| formula | space group | system | functional | remark | result | lab value |
|---|---|---|---|---|---|---|
| theta-Al₂O₃ | - | +4.5% biaxial strain in the (001) plane | PET-OMat-S (machine-learned potential) | - | volume per atom 10.4 A^3/atom | unstrained Al2O3 (C2/m): volume = 9.37 Å³/atom (diffraction) |
| chalcopyrite AlCuTe₂ | - | -2.4% uniaxial strain along [110] | PBE | without LO-TO splitting | highest optical phonon frequency at Γ 314 cm^-1 | - |
| HfO₈Ti₂Zr | #21 | -2% biaxial strain in the (100) plane | CHGNet 0.3.0 (machine-learned potential) | - | ΔE vs. the undeformed cell 4.754 meV per atom; average of the two in-plane principal stresses (tension taken as positive) -2.903 GPa | - |
| ZrGeO4 | I41/a | +1.2% biaxial strain in the (110) plane | PET-MAD-S 1.6 (machine-learned potential) | - | ΔE vs. the undeformed cell 3.391 meV per atom; average of the two in-plane principal stresses (tension taken as positive) 4.256 GPa | - |